Simulation summary

Q: What does DFT (PBE) give for cubic WO3 ((110) in-plane biaxial strain of +0.75%) (remark: without LO-TO splitting)?
A: The top optical phonon is 566 cm-1.

Task: estimate the SevenNet-l3i5 (machine-learned potential) result for Ti6VSiC4 (P-6m2) (remark: without LO-TO splitting).
Answer: top optical phonon 675 cm-1

Q: What does DFT (PBEsol) give for intermetallic Ni2AgSn (Fm-3m) (remark: without LO-TO splitting)?
A: The top optical phonon is 208 cm-1.

Task: estimate the PET-MAD-S 1.6+D3(BJ) (machine-learned potential) result for hafnium palladium silicide (HfPdSi) (Pnma) (P = 5 GPa) (remark: without LO-TO splitting).
Answer: top optical phonon 388 cm-1

Task: estimate the MACE-MPA-0 (machine-learned potential) result for intermetallic WNbCo6 (P-6m2) (remark: without LO-TO splitting).
Answer: top optical phonon 265 cm-1

Q: What does MACE-MPA-0+D3(BJ) (machine-learned potential) give for ZnLa2SiO6 (P4/mmm) (remark: without LO-TO splitting)?
A: The top optical phonon is 866 cm-1.

Task: estimate the PET-OMat-S+D3(BJ) (machine-learned potential) result for ordered Hg0.5Zn0.5Te (P-4m2) (uniaxial strain ε = -0.75% along [110]) (remark: without LO-TO splitting).
Answer: top optical phonon 175 cm-1

Task: estimate the MACE-MPA-0 (machine-learned potential) result for Pb2TeSe5 (C2/c) (remark: without LO-TO splitting).
Answer: top optical phonon 151 cm-1

Q: What does MACE-MPA-0+D3(BJ) (machine-learned potential) give for silver copper chloride (AgCuCl2) (P3m1) ((0001) plane strained biaxially by +3.6%, remaining dimensions unchanged) (remark: without LO-TO splitting)?
A: The top optical phonon is 233 cm-1.

Task: estimate the PET-MAD-S 1.6 (machine-learned potential) result for wurtzite HgSe (P63mc) (remark: without LO-TO splitting).
Answer: top optical phonon 178 cm-1
Experiment gives HgSe (F-43m) a highest zone-centre phonon of 133 cm⁻¹ (90 K, Raman scattering).

Task: estimate the DFT (PBE) result for ordered In0.5Ga0.5N (P-4m2) ((001) in-plane biaxial strain of -1%) (remark: without LO-TO splitting).
Answer: top optical phonon 603 cm-1

Task: estimate the SevenNet-0+D3(BJ) (machine-learned potential) result for YSc4AlN6 (Cm) (remark: without LO-TO splitting).
Answer: top optical phonon 723 cm-1

Q: What does DFT (PBEsol) give for ordered In0.2Ga0.6Al0.2P (R3m) ((0001) in-plane biaxial strain of +1.5%) (remark: without LO-TO splitting)?
A: The top optical phonon is 444 cm-1.

Q: What does PET-MAD-S 1.6 (machine-learned potential) give for ordered In0.25Ga0.25Al0.5Sb (Cm) (remark: without LO-TO splitting)?
A: The top optical phonon is 314 cm-1.

Task: estimate the DFT (PBE) result for gallium aluminum arsenide (Ga2AlAs3) (Imm2) (uniaxial strain ε = -0.8% along [010]) (remark: without LO-TO splitting).
Answer: top optical phonon 348 cm-1

Task: estimate the PET-MAD-S 1.6 (machine-learned potential) result for niobium carbide (NbC) (P63/mmc) (keeping the NbN lattice) (remark: without LO-TO splitting).
Answer: top optical phonon 858 cm-1